Calculated properties

Within PBEsol, CuSb (P21/m) (at 8 GPa) is found to have an atomic volume of 17.0 Å3/atom.
Within SevenNet-0 (machine-learned potential), Zn2GePbP4 (I-4) is found to have a lowest zone-centre optic mode frequency (negative when imaginary) of 59.62 cm⁻¹.
PtIn2GeO6 (R3) (uniaxial strain ε = +2.4% along [0001]) was studied in HISS+SOC, where its calculated Eg (direct) equals 1.188 eV and its axial stress under uniaxial loading (tensile positive) equals 8.687 GPa.
Within non-SCC DFTB (tight binding), keatite (SiO2) (uniaxial strain ε = +1.5% along [001]) is found to have an energy relative to the unstrained structure of 0.127 meV per atom and an axial stress under uniaxial loading (tensile positive) of 0.222 GPa.
Within r2SCAN+D3(BJ), Ta4SeS11 (Pm) (-2% biaxial strain in the (010) plane) is found to have a longest Se bond length in the first coordination shell of 2.621 Å and a perpendicular strain ε⊥ along the (010) normal of 0.590 %.
Within PBEsol, NbSi3C4 (Amm2) (at 6 GPa) is found to have a DOS near EF (about ±0.2 eV) of 0.278 states/eV per atom.
Within PBEsol, In2SSe2 (Cc) (remark: without LO-TO splitting) is found to have a highest-frequency Γ mode without LO–TO splitting of 334 cm⁻¹.
Within PET-OMat-S (machine-learned potential), Ta4ReWMnV (Pmm2) (remark: without LO-TO splitting) is found to have a highest-frequency Γ mode without LO–TO splitting of 258 cm⁻¹.
MnCo3 (P63/mmc) (+2% equibiaxial strain in (0001)) was studied in r2SCAN-L, where its total magnetic moment per atom equals 0.71 μB per atom. Measurements on unstrained Co0.75Mn0.25 (alloy, Fm-3m) find a saturation moment per atom of 0.5 μB (magnetisation).
Within HISS, CoPtFe6 (P-6m2) (remark: not the ground state) is found to have a calculated band gap of 0.00 eV.
MgAu2Ga (Fm-3m) (+2.4% equibiaxial strain in (001)) was studied in PBEsol+SOC, where its DOS near EF (about ±0.2 eV) equals 0.292 states/eV per atom.
Rh4Co5Ni (P-6m2) was studied in BEEF-vdW (remark: doubtful: it includes the strain energy of another functional's geometry), where its ΔHf equals 0.09 eV atom⁻¹.
Ti2WMoCo8 (P3m1) (at 6 GPa) was studied in PBEsol, where its DOS near EF (about ±0.4 eV) equals 1.408 states/eV per atom, its spin polarization around the Fermi energy equals -10.03 % and its maximum local spin moment equals 0.675 μB.
Within SevenNet-l3i5 (machine-learned potential), UPb (Pm-3m) is found to have an atomic volume of 28.0 Å3/atom. Experimentally, UPb (I41/amd) has a volume of 27.57 Å³/atom (diffraction).
Within PBEsol, FeCo4Ni8 (C2/m) (at 6 GPa) is found to have a total magnetic moment per atom of 1.09 μB per atom.
Within HSE06, Gd2CN2O2 (P-3m1) (+1.6% equibiaxial strain in (0001)) is found to have a calculated band gap of 4.88 eV.